ordered CsNaSe0.5Te0.5 (space group P4mm) by r2SCAN => lowest ω_opt(Γ) (< 0 if imaginary) 44.00 1/cm, average ε_∞ 3.858, long-wavelength refractive index n_∞ averaged over polarisation directions 1.964, optical anisotropy Δn (n_e − n_o) -0.017
TaRbO3 (space group R-3) by PBEsol => mean atomic volume 16.1 Å3/atom; vs experiment: TaRbO3 (C2/m): volume 16.53 Å³/atom (diffraction)
Al5Sb3Se3 (space group Pmm2) by PET-MAD-S 1.6 (machine-learned potential) => Hill-averaged shear modulus G_H 20.90 GPa, Young's modulus (Voigt–Reuss–Hill average) 52.61 GPa, Poisson's ratio from the Hill-averaged bulk and shear moduli 0.259, speed of sound (longitudinal, polycrystalline) 4.051 km/s, transverse sound velocity v_t of the polycrystalline aggregate 2.311 km/s, Debye temperature derived from elastic moduli 250.5 K
RuCr3 (space group Immm) by SevenNet-l3i5 (machine-learned potential) => Hill-averaged shear modulus G_H 58.90 GPa, Young's modulus (Voigt–Reuss–Hill average) 161.1 GPa, Poisson's ratio from the Hill-averaged bulk and shear moduli 0.367, speed of sound (longitudinal, polycrystalline) 5.708 km/s, transverse sound velocity v_t of the polycrystalline aggregate 2.613 km/s, Debye temperature derived from elastic moduli 379.1 K
InPdRhY (space group F-43m) by BEEF-vdW => formation enthalpy -0.76 eV/atom
Al2SrAs2 (space group P63/mmc) by r²SCAN0 => theoretical min. direct gap 2.251 eV
Zn2PdNiAs2 (space group P-4m2) by HSE12s (remark: without LO-TO splitting) => top zone-centre optical mode 231 1/cm
ordered Si0.5Ge0.5S2 (space group I41/a) by rVV10 => m_e* 0.30 m0
Hf3AgCu2 (space group P4/mmm) by HSE06 => theoretical band-gap energy 0.00 eV
ScLi2Sb (space group P4/mmm), on the lattice of ScAg2Sb by PBEsol => mean NN distance 2.887 Å, Li-site bond length averaged over the 12 nearest neighbours 3.027 Å
RbCsTe (space group P42/mmc) by LDA => compression modulus 18 GPa
Zn3BeS4 (space group P-43m) by r²SCAN+D3(BJ) => theoretical band-gap energy 3.48 eV
Sn3Ge2C (space group I-4m2) by PBEsol => mean atomic volume 23.9 Å3/atom
PbZrCdO5 (space group P-1) by r2SCAN => lowest ω_opt(Γ) (< 0 if imaginary) 55.35 1/cm, average ε_∞ 5.258, long-wavelength refractive index n_∞ averaged over polarisation directions 2.293
AlBN2 (space group R3m), +1.5% shear strain between [1-100] and [0001] by PBEsol => energy relative to the unstrained structure 0.679 meV per atom, stress in shear 1.792 GPa
Sc2Cu3In2 (space group R-3m) by HSE12s => theoretical band-gap energy 0.00 eV
Al (space group R-3m) by AM05 => mean atomic volume 16.1 Å3/atom; vs experiment: Al (Fm-3m): volume 16.41 Å³/atom (diffraction)
B3P2N (space group P3m1) by evGW@r²SCAN => theoretical band-gap energy 1.54 eV
ordered Hg0.25Mg0.75S0.25Te0.75 (space group Amm2) by vdW-DF2 => m_e* 0.08 m0
Ru6MoTi (space group P4/mmm) by r2SCAN => electronic DOS in a window of about ±0.2 eV centered on the Fermi energy 1.115 states/eV per atom
ordered WTiGe0.5Si3.5 (space group P4mm) by HSE06 => theoretical band-gap energy 0.00 eV
CuCd (space group P4/mmm) by AM05 => lowest ω_opt(Γ) (< 0 if imaginary) 166.8 1/cm
SnCdK2Br6 (space group R3) by PET-MAD-S 1.6 (machine-learned potential) => compression modulus 23 GPa
Al4In2P3As3 (space group P3m1), (0001) plane strained biaxially by +1% by PBEsol => theoretical min. direct gap 0.879 eV
L11 PdPt by PET-MAD-S 1.6 (machine-learned potential) => formation enthalpy -0.07 eV/atom
BiPtEr (space group F-43m), (001) plane strained biaxially by -2% by CHGNet 0.3.0 (machine-learned potential) => energy relative to the unstrained structure 4.253 meV per atom, average in-plane stress (σ_xx + σ_yy)/2 (tensile > 0) -1.416 GPa
N2O (space group Pnma), at 2 GPa by r²SCAN+D3(BJ) => lowest ω_opt(Γ) (< 0 if imaginary) 35.87 1/cm
ZnTeO4 (space group P2/c), (010) plane strained biaxially by +1.2% by r²SCAN+D3(BJ)-ATM+SOC => energy relative to the unstrained structure 2.762 meV per atom, average in-plane stress (σ_xx + σ_yy)/2 (tensile > 0) 3.315 GPa
Ni2ZrSi2 (space group I4/mmm), (110) plane strained biaxially by -0.75% by HSE12s => lowest ω_opt(Γ) (< 0 if imaginary) 175.3 1/cm
ZnSrO2 (space group P3121) by r²SCAN+D3(BJ) => static relative permittivity 14.2
TiNBr (space group R-3m), -3% strain along [11-20], no Poisson relaxation by optB88-vdW => energy relative to the unstrained structure 8.067 meV per atom, σ (uniaxial, tension positive) -5.455 GPa
Fe2SnI6 (space group C2/m) by r²SCAN+rVV10 => total magnetic moment per atom 0.89 μB/atom